| formula | symmetry | system | method | volume [Å³ per atom] | measured |
|---|---|---|---|---|---|
| Sr3MnFeO7 | Cmmm | - | SevenNet-l3i5 (machine-learned potential) | 13.0 | - |
| rhombohedral Lu₆MoO₁₂ | R3̄, No. 148 | uniaxial strain ε = -3% along [0001] | GGA-PBEsol | 12.5 | - |
| K₂BaMnV₂O₈ | P3̄m1, No. 164 | biaxial ε_∥ = +2%, (112̄0) plane | MACE-MPA-0 (machine-learned potential) | 16.0 | unstrained K2BaMnV2O8 (P-3m1): volume 15.02 Å³/atom (293 K, diffraction) |
| Bi₇SbS₁₂ | Pm, No. 6 | - | rev-vdW-DF2 | 24.9 | - |
| CsTlTaCl₆ | P3m1, No. 156 | biaxial ε_∥ = +3%, (0001) plane | GGA-PBEsol | 29.5 | - |
| WN (tungsten mononitride) | P6₃/mmc, No. 194 | - | PET-OMat-S (machine-learned potential) | 10.2 | WN (P-6m2): volume 10.23 Å³/atom (diffraction) |
| gamma-glycine (C₂H₅NO₂) | - | pressurized to 2 GPa | rVV10 | 7.3 | C2H5NO2 (P32) at ambient pressure: volume 7.79 Å³/atom (173 K, diffraction) |
| InAlS₂Se | Cmc2₁, No. 36 | biaxial ε_∥ = +1.5%, (010) plane | rev-vdW-DF2 | 23.9 | - |
| AgCrTe₂ | R3̄m, No. 166 | - | PET-OMat-S (machine-learned potential) | 29.0 | - |
| Sc6HfZrO2 | Cm | - | r²SCAN | 19.0 | - |
| Fe13Sn3 | Pm-3m | - | r²SCAN | 13.3 | - |
| Ti₂Pb | Cmcm, No. 63 | - | GGA-PBEsol | 18.5 | - |